DFT results

Formula; Symmetry; Case; lab value; Theory; Theoretical band gap [eV]
K4Cu4SeS3; Imm2; -; -; r2SCAN; 0.72
Ba3FeBi2O9; P-3m1; -; -; HSE06; 0.00
tetragonal RuRh intermetallic; #129; -; -; r2SCAN; 0.00
orthorhombic Nb5Cr intermetallic; #65; -1.2% isotropic strain within the (010) plane; -; HSE06; 0.00
La3Ge; Pm-3m; -; -; HSE06; 0.00
cubic AsCl6NaRb2; #225; -; -; TASK; 4.08
orthorhombic Cs2Ni4SSe3; #38; -; -; r2SCAN; 0.00
wolframite-type scandium niobate; -; -1% uniaxial strain parallel to [001]; ScNbO4 (P2/c): optical gap 4.8 eV (from a fit with excitons, not a Tauc plot, at room temperature, by diffuse reflectance, on a powder); HSE06; 5.21